formula & symmetry & system & functional & remark & ΔE_f [eV/atom] & lab value \\
\hline
TaW2 & P-3m1 & - & PBEsol & doubtful: it includes the strain energy of another functional's geometry & -0.08 & - \\
SnMoS₄ & Pmmn, no. 59 & - & PBE+D3(BJ) & - & -0.44 & - \\
BiSbSe₃ & Pnma, no. 62 & - & WC & doubtful: it includes the strain energy of another functional's geometry & -0.33 & - \\
SnGe₂SeTe₂ & P3m1, no. 156 & - & PET-MAD-S 1.6 (machine-learned potential) & - & -0.16 & - \\
Ag3Sb & Pmm2 & - & PBE+SOC & doubtful: it includes the strain energy of another functional's geometry & 0.13 & formation enthalpy = 1.13 kJ/mol (powder, EMF of galvanic cells against temperature) \\
rock-salt scandium(III) nitride & - & - & PW91 & doubtful: it includes the strain energy of another functional's geometry & -2.23 & formation enthalpy = -313.8 kJ/mol, or -1.626 eV/atom (cubic, 298 K) \\
Bi₂In₂As₃Br₃ & Cm, no. 8 & free-standing 2D crystal, 1-layer slab & PBE+D3(BJ) & - & -0.30 & - \\
Cs₄Sb₃AsP₂ & Cm, no. 8 & - & r2SCAN & doubtful: it includes the strain energy of another functional's geometry & -0.51 & - \\
PbSnSe₂ & R-3m, no. 166 & - & PET-OMAD-S (machine-learned potential) & - & -0.48 & - \\
In₃Ga₃P₅Sb & Pm, no. 6 & - & MS2 & doubtful: it includes the strain energy of another functional's geometry & -0.23 & - \\
Ti5MoN6 & C2/m & - & r2SCAN & - & -1.70 & - \\
Cd₃ZnTe₃Se & R3m, no. 160 & - & PET-OMAD-S (machine-learned potential) & - & -0.42 & - \\
Rb₂CdI₂Cl₂ & I4/mmm, no. 139 & - & PBEsol & - & -1.49 & - \\
MnP-type palladium monosilicide & Pnma, no. 62 & - & WC & doubtful: it includes the strain energy of another functional's geometry & -0.59 & formation enthalpy = -57.8 kJ/mol \\
Ti₃Mo₂WSe₁₂ & P-62m, no. 189 & - & r2SCAN+rVV10 & - & -0.93 & - \\
SnPbSi₄C₂Ge₄ & Cm, no. 8 & - & PBEsol & - & 0.42 & - \\
GaTeCl & Pnnm, no. 58 & - & PBE+D4 & doubtful: it includes the strain energy of another functional's geometry & -0.77 & - \\
HfN (hafnium(III) nitride) & P6₃/mmc, no. 194 & - & PBEsol & doubtful: it includes the strain energy of another functional's geometry & -1.94 & HfN (Fm-3m): formation enthalpy = -373.6 kJ/mol (298 K, Kubaschewski thermochemical tables) \\
MgZnSnGeO₆ & R3, no. 146 & - & MACE-MPA-0 (machine-learned potential) & - & -1.96 & - \\
YZnSiN₃ & Cc, no. 9 & - & revPBE & - & -1.06 & - \\
Zr₃GeSi₂N₈ & Pm, no. 6 & - & LDA & doubtful: it includes the strain energy of another functional's geometry & -1.24 & - \\
Mo5As4 & I4/m & - & r2SCAN & doubtful: it includes the strain energy of another functional's geometry & -0.32 & - \\
In₂Ga₂AlP₅ & Imm2, no. 44 & - & PET-OMat-S (machine-learned potential) & - & -0.37 & - \\
La₂YNbO₇ & Ama2, no. 40 & - & PBE & doubtful: it includes the strain energy of another functional's geometry & -3.36 & - \\
Hf₂ZrS₄TeSe & Cm, no. 8 & - & LDA & - & -1.48 & - \\
InGa2Al2P5 & Cm & - & PBE+D3 & doubtful: it includes the strain energy of another functional's geometry & -0.48 & - \\
Hg₃SeTe₂ & I-4m2, no. 119 & - & PET-OMat-S+D3(BJ) (machine-learned potential) & - & -0.10 & - \\
GeSb2Se2Te2 & R3m & sheet, 1 layer & rVV10 & doubtful: it includes the strain energy of another functional's geometry & -0.08 & - \\
As4S2OSe3 & - & sheet & PBE & - & -0.18 & - \\
YScTaNbO₈ & P2, no. 3 & - & SevenNet-0 (machine-learned potential) & - & -3.17 & - \\
rock-salt LaTe & Fm-3m & - & revPBE+D3(BJ) & - & -1.62 & formation enthalpy = -1.447 eV/atom (298 K, Knudsen effusion mass spectrometry) \\
IrCoSi₂ & P2₁, no. 4 & - & PBE & - & -0.57 & - \\